At the r2SCAN+rVV10 level, ZnCN$_{2}$ (Fdd2, No. 43) shows a volume of 12.8 Å³ per atom. Experimentally, ZnCN2 (I-42d) has a volume of 13.16 Å³/atom (293 K, diffraction).
According to r2SCAN, GaNiSc (P6$_{3}$/mmc, No. 194) has a volume of 15.5 Å³ per atom.
At the HSE06 level, In$_{2}$AgPSe$_{2}$ (I-4m2, No. 119) shows a computed band gap of 0.83 eV.
According to r2SCAN, RuGdCaH$_{6}$ (F-43m, No. 216) has a largest atomic moment of 6.96 μB, a magnetisation of 0.92 T, a size of the spin polarisation at Fermi level of 1 % and a lead of parallel spins over the best other order of 9 meV per magnetic atom.
At the HSE06 level, WLi$_{2}$O$_{4}$ (Fmm2, No. 42) shows a computed band gap of 3.68 eV. In experiments on WLi2O4 (R-3), the optical gap is 4.1 eV (direct-transition Tauc fit, Kubelka-Munk Tauc plot).
At the r2SCAN level, FeNpSi (Pnma, No. 62) shows a computed band gap of 0.00 eV.
According to r2SCAN+rVV10, TlRb$_{3}$O$_{3}$ (C2/m, No. 12) has a density of 5.46 g/cm³, an energy above competing phases of 7 meV/atom and a cohesive energy of 3.16 eV/atom.
At the r2SCAN+U level, WMnCl$_{7}$ (P4$_{2}$/mmc, No. 131) shows a density of 3.04 g/cm³ and an energy above competing phases of 29 meV/atom.
At the r2SCAN level, Cr$_{5}$MnS$_{8}$ (I-4m2, No. 119) shows a computed band gap of 0.40 eV.
At the r2SCAN level, CuAl2-type In$_{2}$Ag shows an energy of formation of -0.05 eV per atom.
At the r2SCAN+D4 level, MoHg$_{3}$O$_{4}$ (C2/m, No. 12) shows a net moment of 0.00 μB per atom.
At the PBE level, NiCs$_{2}$F$_{6}$ (Fm-3m, No. 225) shows a net moment of 0.00 μB per atom.
According to r2SCAN, Al$_{2}$BaO$_{4}$ (Imm2, No. 44) has a net moment of 0.00 μB per atom.
According to r2SCAN+D4, GeAs (Cm, No. 8) has a density of 5.04 g/cm³, an energy above competing phases of 102 meV/atom and a states at Fermi level of 0.26 per eV per atom. In experiments on GeAs (tetragonal high-pressure phase (distorted NaCl), quenched, I4mm), the density is 6.1 g/cm³ (X-ray density).
According to r2SCAN+D4, Nb$_{2}$Ti$_{4}$C$_{3}$Cl$_{6}$ (C2/m, No. 12) has a volume of 16.1 Å³ per atom.
At the r2SCAN+rVV10 level, CaMg4CdP4 (P-3m1) shows an energy of formation of -0.83 eV per atom.
At the PET-MAD, harmonic (on a structure that the potential relaxed and DFT didn't) level, AgF (P2$_{1}$3, No. 198) shows a lowest optical phonon at Γ (negative if imaginary) by a learned potential of 12 cm⁻¹, a highest phonon at Γ without the LO shift by a learned potential of 236 cm⁻¹, a lowest phonon among the waves that double the cell (negative if imaginary) by a learned potential of -23 cm⁻¹, a most imaginary phonon (negative, or 0 if there is none) by a learned potential of -23 cm⁻¹ and a top of the phonon spectrum by a learned potential of 302 cm⁻¹.
According to r2SCAN, BaCO$_{3}$ (R-3c, No. 167) has a volume of 17.1 Å³ per atom. Measurements on BaCO3 (Pnma) find a volume of 15.19 Å³/atom (diffraction).
At the r2SCAN level, Li2TlBO3 (C2/m) shows a volume of 15.4 Å³ per atom.
According to r2SCAN, TiTe (P4/nmm, No. 129) has a density of 4.77 g/cm³, an energy above competing phases of 194 meV/atom, a cohesive energy of 4.10 eV/atom and a states at Fermi level of 0.25 per eV per atom.
At the r2SCAN level, PtCuAg$_{2}$O$_{4}$ (P2/m, No. 10) shows a net moment of 0.00 μB per atom.
According to HSE06, B2O3 (P41212) has a computed band gap of 7.48 eV. In experiments on B2O3 (amorphous), the optical gap is 7.2 eV (UV absorption edge).
According to r2SCAN, TlSr$_{2}$K (Fm-3m, No. 225) has a volume of 38.9 Å³ per atom.
According to r2SCAN, Cu$_{2}$SrO$_{3}$ (Cmmm, No. 65) (species: O2) has an energy to give off O2 of 3.03 eV per molecule and a mass that the first step gives off as O2 of 3.0 %.
According to HSEsol, RuLa$_{4}$BrCl$_{3}$ (P-1, No. 2) has a computed least direct gap of 0.72 eV, a density of 5.02 g/cm³ and an energy above competing phases of 68 meV/atom.
At the r2SCAN level, KLi2LaBi2 (P-3m1) shows an energy of formation of -0.86 eV per atom.
At the PBEsol level, BaIn2O4 (P21/m) shows a density of 6.30 g/cm³.
At the PBEsol+DMFT on the frontier bands at 600 K, paramagnetic level, rock-salt CoO (kelvin: 600) shows a paramagnet's gap by DMFT on the frontier bands of 2.5 eV, a paramagnet's lasting local moment along one axis by DMFT on the frontier bands of 3 μB and an instantaneous local moment along one axis by DMFT on the frontier bands of 2.98 μB.
According to r2SCAN+rVV10, PuCs$_{2}$O$_{2}$Cl$_{4}$ (C2/m, No. 12) has an energy of formation of -2.38 eV per atom.
At the r2SCAN+rVV10 level, BeAlAsTe (P3m1) shows an energy of formation of -0.51 eV per atom.
According to r2SCAN, ScPdAl (P-62m) has a net moment of 0.00 μB per atom.
At the r2SCAN+rVV10 level, PbCs$_{2}$TeO$_{6}$ (Fm-3m, No. 225) shows an energy of formation of -1.24 eV per atom.